crystal  symmetry  theory  volume [Å³/atom]  measured
ordered Mg0.4Cd0.4Hg0.2Te0.2Se0.8  No. 5  PET-OMAD-S (machine-learned potential)  28.7  -
defect chalcopyrite CdAl2Te4  -  MS2  32.3  -
rock salt lutetium monosulfide  No. 225  DFT (r2SCAN)  19.3  volume 18.85 Å³/atom (diffraction)
ordered Mg0.5Cd0.5Te  No. 156  DFT-LDA  32.8  -
ordered Zr0.5Ti0.5SnSe4  No. 10  PBE+D3(BJ)  24.3  -
Li3GaAlInO6  Cm  DFT (PBEsol)  9.3  -
ordered W0.5Mo0.5SSe  No. 6  PBE+D3(BJ)  18.4  -
ordered GaTa0.75Nb0.25O4  No. 121  DFT (PBEsol)  12.2  -
ordered In0.2Ga0.8As  No. 44  SevenNet-l3i5 (machine-learned potential)  24.9  -
YPtSb  F-43m  DFT (r2SCAN)  23.8  volume 23.05 Å³/atom (diffraction)
ordered TaAs1.5P0.5  No. 12  MACE-MPA-0 (machine-learned potential)  17.7  -
HfNCl (hafnium chloronitride)  No. 59  PET-OMat-S+D3(BJ) (machine-learned potential)  19.1  -
GeSb2Te4  R3m  r2SCAN+rVV10  31.3  -
LiMg2Ag3  No. 164  DFT (PBE)  17.8  -
In2ScGaO6  No. 146  PW91  12.0  -
ordered SnS0.5Se0.5  No. 166  PET-OMAD-S (machine-learned potential)  24.9  -